Simulation summary

Compound	Symmetry	Case	Functional	Remark	Result	expt.
YScNb2O8	P2, No. 3	-	optB86b-vdW	doubtful	electron effective mass 3.18 electron masses	-
Y2ScAlS6	R3, No. 146	-	DFT-PBEsol	-	elastic constant C13 54.12 GPa; elastic constant C33 93.65 GPa; elastic constant C44 33.57 GPa; Poisson's ratio (Hill average) 0.334; longitudinal speed of sound in a polycrystal 5.797 km/s; transverse speed of sound in a polycrystal 2.891 km/s	-
NaCa2CsCl6	R3, No. 146	lattice parameters set to NaSr2CsCl6 values	DFT-PBEsol	-	mean electronic relative permittivity 2.599; long-wavelength refractive index (mean over directions) 1.612; birefringence (extraordinary less ordinary index) -0.002	-
hexagonal lanthana	P-3m1, No. 164	+2.4% (10-10) biaxial strain	DFT-r2SCAN	-	lattice constant c 6.268 Å; density 6.465 g/cm³; mean distance to the nearest neighbour 2.417 Å; shortest distance from La to its first shell of neighbours 2.365 Å; longest distance from La to its first shell of neighbours 2.817 Å; strain normal to the (10-10) plane -2.551 %	unstrained La2O3 (hexagonal, P-3m1): a = 3.937, c = 6.13 Å, density 6.51 g/cm³ (X-ray)
tetra-auricupride (AuCu)	-	uniaxial strain ∥ [110]: +2%	TPSS	-	density of states within about 0.2 eV of the Fermi level 0.298 states/eV per atom; mean Fermi velocity 10.10 10⁵ m/s; energy relative to the unstrained cell 0.706 meV/atom; uniaxial stress, positive in tension -0.558 GPa	-
LiIn2SbTe2	I-4m2, No. 119	-	DFT-HSE06	-	volume 34 Å³ per atom	-
Na2ZnSnS4	I-42m, No. 121	-	DFT-HSE06	-	density 2.973 g/cm³; mean distance to the nearest neighbour 2.470 Å; lattice constant a 5.502 Å; lattice constant c 13.22 Å; mean distance from Na to its 4 nearest neighbours 2.726 Å	-
PNO	P3_2, No. 145	-	DFT (LDA)	doubtful: it includes the strain energy of another functional's geometry	energy relative to the I212121 structure 16.25 meV/atom	-
TaMnIrAl	F-43m, No. 216	uniaxial strain ∥ [111]: +1.5%	DFT (LDA)	-	volume 14 Å³ per atom	-
TaIr2In	I4/mmm, No. 139	-	DFT-PBEsol	-	volume 16 Å³ per atom	-
Li7TaO6	R3, No. 146	+1.2% (0001) biaxial strain	DFT-r2SCAN	-	strain normal to the (0001) plane -0.812 %	-
Pd8Te	I4/mmm, No. 139	uniaxial strain ∥ [001]: -2%	DFT-PBEsol	without LO-TO splitting	highest zone-center phonon 193 cm⁻¹	-
SrCaSb4	P-1, No. 2	-	PET-OMat-S (machine-learned potential)	-	transverse speed of sound in a polycrystal 1.751 km/s; elastic Debye temperature 184.6 K	-
InAlTe2	R-3m	-	DFT-PBEsol	-	bulk modulus 39 GPa	-
delafossite PdCoO2	-	biaxially strained by +1.6% in the (10-10) plane, cell otherwise fixed	DFT-PBEsol	without LO-TO splitting	highest zone-center phonon 642 cm⁻¹	unstrained PdCoO2 (delafossite, R-3m): highest zone-centre phonon 730 cm⁻¹ (single crystal)
Pb3SnS4	Amm2, No. 38	-	DFT-PBEsol	-	formation energy -0.5 eV per atom	-